Simulation summary

Task: estimate the GLLB-SC result for rock-salt NaF (Fm-3m) (on the r2SCAN structure).
Answer: computed energy band gap 12.42 eV
In the lab, NaF (Fm-3m) shows a band gap of 11.5 eV.

Task: estimate the PBE0 result for NaYbP2S6 (P-1).
Answer: computed energy band gap 2.39 eV

Task: estimate the vdW-DF3-opt2 result for SbF3 (No. 40).
Answer: computed energy band gap 4.55 eV
Measurements on SbF3 (Ama2) find an optical gap of 4.3 eV (UV-vis-NIR absorption edge).

Task: estimate the PBE0 result for LiGaSe2 (Pna21).
Answer: computed energy band gap 3.85 eV
Experiment gives LiGaSe2 (Pna21) a band gap of 3.34 eV (single crystal, 298 K).

Task: estimate the r²SCAN result for K3Ta2AsS11 (No. 9).
Answer: computed energy band gap 2.14 eV
In the lab, K3Ta2AsS11 (Cc) shows an optical gap of 2.21 eV (powder, electronic absorption spectroscopy).

Q: What does HSE06 give for BaAl4Se7 (Pc) (on the r2SCAN+rVV10 structure)?
A: The computed energy band gap is 3.32 eV.

Q: What does PBE give for rhombohedral CsGeCl3 (R3m)?
A: The computed energy band gap is 2.15 eV.

Q: What does r²SCANh give for cubic In2O3?
A: The computed energy band gap is 2.50 eV.
Experiment gives it an optical gap of 3.75 eV (undoped).

Q: What does G0W0 from r²SCAN+U give for MnPSe3 (R-3) (on the r2SCAN+rVV10 structure)?
A: The computed energy band gap is 2.91 eV.
As measured, it has a band gap of 2.27 eV (rhombohedral van der Waals layered, optical absorption).

Task: estimate the r²SCAN0 result for celestine (SrSO4).
Answer: computed energy band gap 9.46 eV

Task: estimate the PBE result for BaSn2S5 (No. 56).
Answer: computed energy band gap 1.52 eV
When BaSn2S5 (orthorhombic) is measured, the band gap is 2.35 eV (single crystal, approximate value).

Task: estimate the DD-RSH-CAM with spin-orbit coupling result for NaInO2 (R-3m) (on the r2SCAN structure).
Answer: computed energy band gap 5.10 eV
Experiment gives it a band gap of 3.9 eV (rhombohedral delafossite, powder, diffuse reflectance spectroscopy).